Calculated properties

hybrid DFT (HSE06) run on In3Sc4N7 (space group No. 12), uniaxial strain ε = +1% along [010] finished: computed lowest direct bandgap = 2.856 eV
LDA (VWN) run on AlBN2 (space group No. 164), P = 6 GPa finished: computed bandgap energy = 1.27 eV
GW (G0W0@PBE) run on ZnMg2O3 (space group No. 164), -1.6% equibiaxial strain in (0001) finished: computed bandgap energy = 5.21 eV
DFT (PBEsol) run on ordered GeS0.125Te0.875 (space group No. 47) finished: atomic volume = 24.9 A^3/atom
DFT (PBEsol) run on Ba2AlTaO6 (space group Fm-3m) finished: K0 = 176 GPa
Stillinger-Weber (force field) run on CdZn4S5 (space group I-4m2) finished: minimum optical phonon frequency ω_min at the Γ point (imaginary modes negative) = 55.98 1/cm
DFT (PBE) run on NiFe (space group P4/nmm), -1% biaxial strain in the (110) plane finished: computed bandgap energy = 0.00 eV
DFT (LDA) run on ZnSiN2 (space group P-6m2) finished: atomic volume = 11.0 A^3/atom
mBJ run on NiMgKO6I (space group No. 149), +2.4% equibiaxial strain in (0001) finished: maximum atom-resolved spin moment = 1.821 μB
MACE-MPA-0 (machine-learned potential) run on NbTaLi2O6 (space group No. 146), +1.5% equibiaxial strain in (0001), other strain components zero finished: strain energy Es = 3.658 meV/atom, average in-plane stress (σxx + σyy)/2 (tensile > 0) = 3.417 GPa
vdW-DF-C09 run on Zn2Sc2S5 (space group P-3m1) finished: c13 = 26.79 GPa, c33 = 83.73 GPa, c44 = 22.66 GPa, Poisson's ratio νH in the Hill approximation = 0.256
DFT (PBE) run on C (space group No. 227), P = 4 GPa finished: atomic volume = 5.7 A^3/atom [lab value: C (Fd-3m) at ambient pressure: volume 5.67 Å³/atom (diffraction)]
PBE+D3(BJ) run on 1T-TaSe2 (space group No. 164), -3% equibiaxial strain in (0001) finished: unit-cell edge length a = 3.337 Å, c-axis lattice parameter = 6.249 Å, mass density = 9.339 g/cm^3, mean NN distance = 2.580 Å, d_min(Ta–first shell) = 2.580 Å, d_max from Ta to its first coordination shell = 2.580 Å [lab value: unstrained TaSe2 (1T, P-3m1): a = 3.477, c = 6.272 Å, density 8.569 g/cm³]
MACE-MPA-0 (machine-learned potential) run on SnPd2Li (space group No. 225) finished: G_Hill = 28.65 GPa, polycrystalline Young's modulus (Hill) = 78.01 GPa, c11 = 105.6 GPa, c12 = 87.72 GPa, c44 = 59.18 GPa, Poisson's ratio νH in the Hill approximation = 0.361
DFT (PBE) run on ordered Cd0.5Zn0.5Te (space group No. 156), +1.6% equibiaxial strain in (0001) finished: computed bandgap energy = 0.61 eV
DFT (r2SCAN) run on Ru5Nb2Ta2Ti (space group No. 123), -1.5% equibiaxial strain in (001) finished: density of electronic states g(E) within roughly 0.2 eV on either side of the Fermi level = 0.787 states/eV per atom, strain energy Es = 8.871 meV/atom, average in-plane stress (σxx + σyy)/2 (tensile > 0) = -6.147 GPa
DFT (PBE) run on orthorhombic tridymite (SiO2) (space group C2221), +1.6% uniaxial strain along [100], other dimensions held (remark: without LO-TO splitting) finished: ω_max(Γ) = 1220 1/cm [lab value: unstrained SiO2 (rutile (stishovite), P42/mnm): highest zone-centre phonon 967 cm⁻¹ (Raman scattering)]
DFT (PBE) run on NbTaO5 (space group No. 63), P = 4 GPa finished: me* = 0.44 m₀
DFT (PBE) run on Ba3ZrTi2O9 (space group Amm2), +2% biaxial strain in the (100) plane finished: harmonic average of the effective mass of holes over crystal directions = 1.465 m₀, strain energy Es = 5.068 meV/atom, average in-plane stress (σxx + σyy)/2 (tensile > 0) = 2.891 GPa
DFT (PBEsol) run on RuPbO3 (space group No. 221) finished: density of electronic states g(E) within roughly 0.2 eV on either side of the Fermi level = 0.644 states/eV per atom, spin polarization P close to the Fermi level = -0.86 %, maximum atom-resolved spin moment = 0.645 μB
DFT (PBE) run on NbTiSr2O6 (space group No. 123), -3% equibiaxial strain in (001), other strain components zero finished: density of electronic states g(E) within roughly 0.2 eV on either side of the Fermi level = 0.186 states/eV per atom, strain energy Es = 34.42 meV/atom, average in-plane stress (σxx + σyy)/2 (tensile > 0) = -15.32 GPa
SevenNet-0 (machine-learned potential) run on hcp Cu, +0.8% equibiaxial strain in (0001) finished: atomic volume = 11.9 A^3/atom [lab value: unstrained Cu (Fm-3m): volume 11.81 Å³/atom (diffraction)]
PBE+D3(BJ) run on GaAuSTe (space group No. 160), P = 0.5 GPa finished: atomic volume = 25.2 A^3/atom
LDA (VWN) run on Ge2Al2Te5 (space group No. 164) (remark: doubtful) finished: density of electronic states g(E) within roughly 0.2 eV on either side of the Fermi level = 0.134 states/eV per atom